First-principles data

Formula, Symmetry, Case, experiment, Method, Remark, Calculated bandgap energy [eV]
Al4 Ba1 O7, "C2/c, monoclinic", "+3.6% uniaxial deformation along [001], cell otherwise fixed", -, DFT-HSE06, -, 5.46
Cd4 Hg1 Mg1 Se4 Te2, "Pmm2, orthorhombic", at 4.5 gigapascals, -, r2SCAN0+SOC, -, 2.05
MnIr3O8, R-3m, -1% uniaxial strain along [11-20], -, rev-vdW-DF2+SOC, -, 0.00
hexagonal Gd2O3, -, -, Gd2O3 (Ia-3): band gap 5.4 eV (at an unstated temperature), DFT-r2SCAN, -, 4.15
As2 Ge1 Ti4 Zr2, "Amm2, orthorhombic", at 3 gigapascals, -, DFT-r2SCAN, -, 0.00
Cd3 Se1 Te3 Zn1, "R3m, rhombohedral", -, -, DFT-PBEsol, doubtful: the gap is so narrow that the bands may be crossed or inverted, 0.14
Nb1 Te4 W1, -, "2D sheet, uniaxial strain εyy = +2%, y in-plane and ⊥ shortest lattice vector", -, WC, -, 0.00
Au9 In1 Sn2, "P-6m2, hexagonal", "biaxial ε∥ = +1.5%, (0001) plane", -, DFT (LDA), -, 0.00
zinc-blende BeS, F-43m, +1% biaxial strain in the (001) plane, unstrained BeS (F-43m): band gap 5.5 eV, RS-DDH, -, 4.24
Co2 Fe1 Mn3 Ni6, "Pmm2, orthorhombic", "(001)-plane biaxial strain: +2%, cell clamped out of plane", -, DFT-HSE06, -, 0.00
Zn4As, Pm-3m, -, -, DFT-r2SCAN, -, 0.00
Mn8 Se5 Te3, "Cm, monoclinic", at the lattice parameters of Zn8Te3Se5, -, PBEsol+DMFT, -, 0.00
brookite TiO2, Pbca, +3.6% shear strain between [001] and [100], "unstrained TiO2 (brookite, Pbca): band gap 3.1 eV", DFT-HSE06, -, 3.80
GeSiCSn, I212121, -, -, AM05, -, 0.39
χ-WCo3, -, "biaxial ε∥ = +0.8%, (10-10) plane", -, DFT-PBEsol, -, 0.00
As2 Ni2 Yb1, "I4/mmm, tetragonal", "biaxial ε∥ = +1%, (100) plane", -, DFT-HSE06, -, 0.00
Cu1 S2 Y1, "Pnma, orthorhombic", -, -, DFT-PBEsol, -, 1.46
In1 Ni3, "P63/mmc, hexagonal", "(0001)-plane biaxial strain: +4.5%, cell clamped out of plane", "unstrained In1 Ni3 (P63/mmc): band gap 0 eV (a metal, no gap)", DFT-r2SCAN, -, 0.00
Ca6 Cd2 N1, "Fm-3m, cubic", "biaxial ε∥ = -0.5%, (111) plane", -, PBEsol+D3(BJ), -, 0.00
As2 Ga2 O1 Rb2, "C2/m, monoclinic", -, -, DFT (LDA), -, 0.85
stannite Cu2CdSiTe4, -, "biaxial ε∥ = +1.2%, (110) plane", -, DFT-HSE06, "doubtful: the k-points may have missed a band edge, or a crossing of bands", 1.21
S7 Se1 Sn3 Ti1, "R3m, rhombohedral", uniaxial strain ε = +2% along [0001], -, GW (G₀W₀@HSE06), "doubtful: the k-points may have missed a band edge, or a crossing of bands", 1.59
Ag1 Cs1 S3, "C2/c, monoclinic", "(001)-plane biaxial strain: +2%, cell clamped out of plane", -, DFT-PBEsol, -, 1.16
In2O3, Cmc21, -1.5% biaxial strain in the (001) plane, unstrained In2O3 (phase not stated): optical gap 3.7 eV (direct), HSEsol, -, 2.69